{"formula": "Hf2Ni3CuAl2", "sg": "P3m1", "xc": "OFR2", "density of states N(E) averaged over approximately EF ± 0.2 eV [states/eV per atom]": 0.401}
{"formula": "γ′-Co4N", "case": "-1% [001] uniaxial strain", "xc": "MS-PBEl", "density of states N(E) averaged over approximately EF ± 0.2 eV [states/eV per atom]": 0.796, "electron spin polarization in an energy window around EF [%]": -71.25, "max. atomic spin moment ms [Bohr magnetons]": 2.036, "lab value": "Co4N (Pm-3m): ordered moment = 1.75 μB (film, for Co, 17 K, polarised neutron reflectivity at 0.5 T)"}
{"formula": "ScMnC2", "sg": "P4/nmm", "xc": "PBEsol+SOC", "density of states N(E) averaged over approximately EF ± 0.2 eV [states/eV per atom]": 0.588, "max. atomic spin moment ms [Bohr magnetons]": 1.050, "maximum absolute local orbital moment [Bohr magnetons]": 0.014}
{"formula": "Pd2AuCuSn4", "sg": "P-3m1", "case": "cell parameters taken from Co2AuCuSn4", "xc": "AM05", "density of states N(E) averaged over approximately EF ± 0.2 eV [states/eV per atom]": 0.332}
{"formula": "ZrTi4Ir", "sg": "C2/m", "case": "+0.75% biaxial strain parallel to (001)", "xc": "DFT (r2SCAN)", "density of states N(E) averaged over approximately EF ± 0.2 eV [states/eV per atom]": 0.971, "ΔE vs. the undeformed cell [meV per atom]": 1.079, "direction-averaged in-plane stress σip (positive for tension) [GPa]": 1.786}
{"formula": "Sc3Cd2In", "sg": "P4/mmm", "case": "+2.4% biaxial strain parallel to (100)", "xc": "BEEF-vdW", "density of states N(E) averaged over approximately EF ± 0.2 eV [states/eV per atom]": 1.067, "ΔE vs. the undeformed cell [meV per atom]": 3.598, "direction-averaged in-plane stress σip (positive for tension) [GPa]": 1.254}
{"formula": "LaNi", "sg": "Cmcm", "case": "ε_biax = +2% in the (001) plane, all other strains zero", "xc": "hybrid DFT (HSE06)", "density of states N(E) averaged over approximately EF ± 0.2 eV [states/eV per atom]": 0.693, "mean magnitude of the group velocity on the Fermi surface [10⁵ m/s]": 4.318}
{"formula": "Rh8Ge", "sg": "I4/mmm", "xc": "DFT-PBEsol", "density of states N(E) averaged over approximately EF ± 0.2 eV [states/eV per atom]": 1.489}
{"formula": "Rh5Cu2", "sg": "Immm", "xc": "r2SCAN+D3(BJ)-ATM", "remark": "doubtful: the average over energy may be far from the value at the Fermi level itself, and can even change the other way", "density of states N(E) averaged over approximately EF ± 0.2 eV [states/eV per atom]": 1.256}
{"formula": "GeSn8C", "sg": "R3m", "xc": "MS-PBEl", "density of states N(E) averaged over approximately EF ± 0.2 eV [states/eV per atom]": 0.210}
{"formula": "Nd2MnO4", "sg": "I4/mmm", "xc": "DFT-PBEsol", "remark": "doubtful: the average over energy may be far from the value at the Fermi level itself, and can even change the other way", "density of states N(E) averaged over approximately EF ± 0.2 eV [states/eV per atom]": 1.823}
{"formula": "CaAu5Si2", "sg": "Immm", "case": "[010] axis strained by +1%, remaining dimensions unchanged", "xc": "DFT-PBEsol", "density of states N(E) averaged over approximately EF ± 0.2 eV [states/eV per atom]": 0.323, "ΔE vs. the undeformed cell [meV per atom]": 1.304, "axial stress under uniaxial loading (tensile positive) [GPa]": 2.246}
{"formula": "CrFeIr2", "sg": "Pmmm", "case": "+3% biaxial strain parallel to (001)", "xc": "DFT-PBEsol", "remark": "doubtful", "density of states N(E) averaged over approximately EF ± 0.2 eV [states/eV per atom]": 1.071, "mean magnitude of the group velocity on the Fermi surface [10⁵ m/s]": 3.218, "electron spin polarization in an energy window around EF [%]": -7.00, "max. atomic spin moment ms [Bohr magnetons]": 2.489, "E_MAE (easy axis > 0) [meV per atom]": -0.402, "E_MCA/V (easy axis positive) [MJ/m³]": -4.840}
{"formula": "InNbS3", "sg": "P21/m", "xc": "r2SCAN+D3(BJ)", "density of states N(E) averaged over approximately EF ± 0.2 eV [states/eV per atom]": 0.201}
{"formula": "Mo2CdC", "sg": "R3m", "case": "cell parameters taken from Mo2GaC", "xc": "DFT (r2SCAN)", "density of states N(E) averaged over approximately EF ± 0.2 eV [states/eV per atom]": 0.640, "mean magnitude of the group velocity on the Fermi surface [10⁵ m/s]": 3.546}
{"formula": "Ta2Pd4Hg3", "sg": "C2/m", "xc": "DFT (LDA)", "density of states N(E) averaged over approximately EF ± 0.2 eV [states/eV per atom]": 0.614}
{"formula": "NbS2", "sg": "R-3m", "case": "+1.2% biaxial strain parallel to (0001)", "xc": "GFN1-xTB (tight binding)", "density of states N(E) averaged over approximately EF ± 0.2 eV [states/eV per atom]": 1.141, "mean magnitude of the group velocity on the Fermi surface [10⁵ m/s]": 1.795, "ΔE vs. the undeformed cell [meV per atom]": 1.758, "direction-averaged in-plane stress σip (positive for tension) [GPa]": 1.038}
{"formula": "B2 CoAl", "xc": "DFT (r2SCAN)", "density of states N(E) averaged over approximately EF ± 0.2 eV [states/eV per atom]": 0.382, "mean magnitude of the group velocity on the Fermi surface [10⁵ m/s]": 2.850, "G_Hill [GPa]": 132.4, "Hill Young's modulus EH [GPa]": 325.1, "elastic stiffness coefficient c11 [GPa]": 328.3, "elastic stiffness coefficient c12 [GPa]": 134.1, "lab value": "Young's modulus = 294 GPa (B2)"}
{"formula": "TaV2Si6", "sg": "C222", "case": "+3% biaxial strain in the (001) plane", "xc": "DFT (r2SCAN)", "density of states N(E) averaged over approximately EF ± 0.2 eV [states/eV per atom]": 0.414, "ΔE vs. the undeformed cell [meV per atom]": 28.77, "direction-averaged in-plane stress σip (positive for tension) [GPa]": 10.91}
{"formula": "HfPtAu7", "sg": "Imm2", "xc": "SG4", "density of states N(E) averaged over approximately EF ± 0.2 eV [states/eV per atom]": 0.492}
{"formula": "Au4MnTe4", "sg": "I-42m", "xc": "DFT-PBEsol", "density of states N(E) averaged over approximately EF ± 0.2 eV [states/eV per atom]": 0.416, "electron spin polarization in an energy window around EF [%]": 28.87, "G_Hill [GPa]": 6.14, "Hill Young's modulus EH [GPa]": 17.83, "elastic stiffness coefficient c11 [GPa]": 65.42, "elastic stiffness coefficient c12 [GPa]": 51.43}
{"formula": "B5NAs2Sb2", "sg": "R3m", "xc": "MS1", "density of states N(E) averaged over approximately EF ± 0.2 eV [states/eV per atom]": 0.053}
{"formula": "AgFeIr2", "sg": "Fm-3m", "xc": "DFT-PBEsol", "density of states N(E) averaged over approximately EF ± 0.2 eV [states/eV per atom]": 1.016, "mean magnitude of the group velocity on the Fermi surface [10⁵ m/s]": 3.035, "electron spin polarization in an energy window around EF [%]": 61.92, "max. atomic spin moment ms [Bohr magnetons]": 2.898}
{"formula": "Bi5As4Te", "sg": "Immm", "xc": "LAK", "density of states N(E) averaged over approximately EF ± 0.2 eV [states/eV per atom]": 0.362}
{"formula": "Pd2CuGe", "sg": "Fm-3m", "xc": "LDA (VWN)", "density of states N(E) averaged over approximately EF ± 0.2 eV [states/eV per atom]": 0.491, "mean magnitude of the group velocity on the Fermi surface [10⁵ m/s]": 6.929}
{"formula": "Ge2SnC2", "sg": "Ima2", "xc": "DFT-PBEsol", "density of states N(E) averaged over approximately EF ± 0.2 eV [states/eV per atom]": 0.379}
{"formula": "RuCoAg2Al6", "sg": "P3m1", "case": "ε_biax = -3.6% in the (10-10) plane, all other strains zero", "xc": "DFT (r2SCAN)", "density of states N(E) averaged over approximately EF ± 0.2 eV [states/eV per atom]": 0.322, "ΔE vs. the undeformed cell [meV per atom]": 43.38, "direction-averaged in-plane stress σip (positive for tension) [GPa]": -13.27}
{"formula": "1T-PdSe2", "sg": "P-3m1", "case": "shear strain of +2.4% between the [0001] and [1-100] directions", "xc": "OFR2", "density of states N(E) averaged over approximately EF ± 0.2 eV [states/eV per atom]": 0.397, "mean magnitude of the group velocity on the Fermi surface [10⁵ m/s]": 5.303, "ΔE vs. the undeformed cell [meV per atom]": 0.741, "shear stress component [GPa]": 0.514}
{"formula": "fcc Al", "xc": "DFT-PBEsol", "density of states N(E) averaged over approximately EF ± 0.2 eV [states/eV per atom]": 0.408, "mean magnitude of the group velocity on the Fermi surface [10⁵ m/s]": 14.30, "G_Hill [GPa]": 30.54, "Hill Young's modulus EH [GPa]": 81.59, "elastic stiffness coefficient c11 [GPa]": 117.5, "elastic stiffness coefficient c12 [GPa]": 65.52, "lab value": "shear modulus = 26 GPa (fcc), Young's modulus = 68.9 GPa (fcc), C11 = 107 GPa (face-centred cubic, literature experiment), C12 = 62 GPa (fcc, single crystal, 298 K)"}
{"formula": "Mn2CoMg", "sg": "F-43m", "case": "cell parameters taken from Mn2CoAl", "xc": "DFT (r2SCAN)", "density of states N(E) averaged over approximately EF ± 0.2 eV [states/eV per atom]": 0.945, "mean magnitude of the group velocity on the Fermi surface [10⁵ m/s]": 2.191, "electron spin polarization in an energy window around EF [%]": -58.54, "max. atomic spin moment ms [Bohr magnetons]": 3.486}
{"formula": "Cd2MgSbBi", "sg": "Cmc21", "xc": "DFT-PBEsol", "density of states N(E) averaged over approximately EF ± 0.2 eV [states/eV per atom]": 0.447, "G_Hill [GPa]": 6.73, "Hill Young's modulus EH [GPa]": 19.25, "ν_VRH": 0.430, "longitudinal wave velocity of the polycrystalline aggregate [km/s]": 2.660, "transverse wave speed cT in a polycrystalline solid [km/s]": 0.932}
{"formula": "BaAlBr6", "sg": "Fm-3m", "case": "under 6 GPa pressure", "xc": "hybrid DFT (HSE06)", "density of states N(E) averaged over approximately EF ± 0.2 eV [states/eV per atom]": 0.905}